| Formula | Space group | System | Functional | Remark | Result | lab value |
|---|---|---|---|---|---|---|
| Al3P2As | Imm2 | +1.6% biaxial strain in the (001) plane | DFT-LDA | - | strain energy per atom 3.855 meV/atom; average in-plane stress (tensile positive) 1.866 GPa | - |
| orthorhombic PbCaTi$_2$O$_6$ | No. 25 | - | DFT (r2SCAN) | doubtful: it includes the strain energy of another functional's geometry | formation energy -3.01 eV/atom | - |
| CuAu-ordered GaP$_{0.5}$As$_{0.5}$ | - | - | DFT (PBEsol) | - | calculated bandgap energy 1.05 eV | GaP0.5As0.5 (alloy, F-43m): band gap = 2.0 eV (300 K) |
| monoclinic ordered Mg$_{0.75}$Zn$_{0.25}$O | No. 12 | (001) biaxial strain, ε$_∥$ = -3.6%, ε$_⊥$ = 0 | WC | - | calculated direct band gap 4.178 eV | - |